First-principles data

tetragonal MnCoSn4 (space group I422), (100) face, 6.4-Å-thick slab
functional: HSE06
calculated band gap: 0.00 eV

monoclinic Pd8Bi3P (space group Cm)
functional: HSE06
calculated band gap: 0.00 eV

ordered W0.75Mo0.25STe, point defect I_S (site 2 of 2) in a sheet, 1 in every 12 substituted
functional: r2SCAN+D3(BJ)
remark: doubtful
work function: 4.05 eV

monoclinic KAl2NbO6 (space group C2/c), (001) face, 11.3-Å-thick slab
functional: HISS+SOC
ionization energy: 7.43 eV

SrGeF6 (space group R-3m), (11-20) surface, 7.1 Å film
functional: PBEsol
electron affinity: 3.65 eV

tetragonal SrCa2LaNi (space group P4/mmm)
functional: r2SCAN
lattice constant a: 5.850 Å
lattice constant c: 5.329 Å

tetragonal Sc2NbZn (space group P4/mmm), point defect Sc_Nb⁰, 32 atoms per supercell, pure elements as reference
functional: HSE06
remark: doubtful: it includes the strain energy of another functional's geometry
formation energy: -0.24 eV

tetragonal ordered Ba0.5Ca0.5Au (space group P4/mmm), point defect Sr_Ca, 1 in every 8 substituted
functional: PBEsol
substitution energy: 0.17 eV

monoclinic Ti5TaN6 (space group C2/m), (010) face, 13.5-Å-thick slab
functional: vdW-DF-cx
calculated band gap: 0.00 eV

tetragonal NbV4Mn5 (space group P4/mmm), (110) face, 4.1-Å-thick slab
functional: r2SCAN
remark: doubtful
calculated band gap: 0.00 eV

orthorhombic AsS (space group P212121), point defect P_S (site 1 of 2), 1 in every 16 substituted
functional: TM
remark: doubtful
calculated widest gap near the Fermi level: 0.758 eV
lab value: undoped AsS (realgar, P21/c): optical gap = 2.4 eV (photoconductivity)

rhombohedral La4AuAg2In (space group R-3m)
functional: PBEsol
density of states within about 0.4 eV of the Fermi level: 0.945 states/eV per atom

D019 WIr3 (space group P63/mmc), point defect Y_W, 16.7% Y doping
functional: vdW-DF-cx
density of states within about 0.4 eV of the Fermi level: 0.485 states/eV per atom

tetragonal KCo2Se2 (space group I4/mmm)
functional: HSE06
remark: doubtful: it relaxed to a cell whose proportions differ from the given one's by over 8%
calculated band gap: 0.00 eV

tetragonal Zr2NbPd (space group P4/mmm), point defect Nb_Pd⁰, 32-atom supercell
functional: r2SCAN
mean outward shift of the defect site's first shell of neighbours: 0.026 Å
largest shift of a host atom: 0.144 Å

tetragonal Ru4CuAl5 (space group P4/m)
functional: HSE06
calculated band gap: 0.00 eV

tetragonal Cs2N3Br (space group P4/mbm), point defect V_Br⁰, 24-atom supercell
functional: PBEsol
net spin moment of the cell: 1 μB
largest spin moment on one atom: 0.014 μB

ScRu2Bi (space group Fm-3m)
functional: PBEsol
bulk modulus: 177 GPa

Zr2AlSi2 (space group C2/c), (010) surface, 7.8 Å film
functional: PBEsol
remark: doubtful: the k-mesh, or the interpolation on it, may be too coarse
work function: 3.86 eV

tetragonal Sr2RuCuO6 (space group I4/m)
functional: MACE-MPA-0 (machine-learned potential)
formation energy: -1.81 eV per atom

orthorhombic WCoRh (space group Imm2)
functional: PBEsol
volume: 13.1 Å³ per atom

LaBiO4 (space group C2/c), (001) surface, 8.3 Å film
functional: HSE06
ionization energy: 6.75 eV

hexagonal RbMo3S3 (space group P63/m)
functional: optB88-vdW
calculated gap between filled and empty levels: 0.000 eV

rhombohedral WS2, freestanding sheet, 1-layer-thick film
functional: r2SCAN+D3(BJ)
ionization energy: 5.89 eV
lab value: WS2 (R3m): ionisation energy = 5.74 eV (film, 1 layer)